Simulation summary

formula, space group, method, enthalpy of formation [eV/atom], experimental value
LaB2, P6/mmm, GGA-PBE, -0.21, -
Tl₃AsSe₄, I4̄3m, r2SCAN meta-GGA, -0.32, -
WO3, Fd-3m, r2SCAN meta-GGA, -2.26, WO3 (P21/c): formation enthalpy = -842.9 kJ/mol
In₃Hf₄N₃, R3̄m, r2SCAN meta-GGA, -1.18, -
LuGa, Cmcm, GGA-PBE, -0.59, -
YRh₂Si₂, I4/mmm, r2SCAN meta-GGA, -1.19, -
RhOF, Pmmn, r2SCAN+D4, -1.26, -
RaSr₂TeO₆, R3, GGA-PBEsol, -2.36, -
BaSbO₃, Fm3̄m, r2SCAN meta-GGA, -2.20, -
Zr3Al, Pm-3m, GGA-PBE, -0.30, -
YBi₂ReO₈, P1̄, r2SCAN meta-GGA, -2.06, -
Ba₂Sr₂Cu₁₃, P6/mmm, GGA-PBE, -0.01, -
SmPt₃Si, P4mm, r2SCAN meta-GGA, -1.17, -
CsIr2Sb2, I4/mmm, r2SCAN+rVV10, -0.37, -
LaCrGe₃, P6₃/mmc, GGA-PBE, -0.45, -
La3InB, Pm-3m, r2SCAN+rVV10, -0.26, -
Rb₃Cu₃Sb₂, R3̄m, r2SCAN+rVV10, -0.25, -
BaLuInO₄, Pnma, r2SCAN+rVV10, -2.94, -
Y₂AsO₂, Cmce, r2SCAN meta-GGA, -2.99, -
AcBeSi, I4₁md, r2SCAN meta-GGA, -0.44, -
Hf₂GeO₆, I4₁/a, r2SCAN meta-GGA, -3.13, -
Na₃O(N₃), I4/mcm, r2SCAN meta-GGA, -0.61, -
Cs₂NaCaF₅, Pmmm, r2SCAN meta-GGA, -3.32, -
LiBeSi₃N₅, P2₁, r2SCAN meta-GGA, -1.32, -
KNaLu2O4, R-3m, r2SCAN meta-GGA, -3.03, -
LiCuSe, P4/nmm, r2SCAN meta-GGA, -0.72, -
Sr3Sn4Te7, R3, r2SCAN+rVV10, -0.99, -
Gd₃Sc₃OsPd₂, P6̄2m, r2SCAN meta-GGA, -0.55, -
Pt2TiSn, Fm-3m, r2SCAN+rVV10, -0.66, -
SrAlO(BO3), Pccn, r2SCAN meta-GGA, -3.06, -
Hf₂Bi, C2/m, r2SCAN+rVV10, -0.17, -
BaZn₂F₆, C2/m, r2SCAN meta-GGA, -3.09, -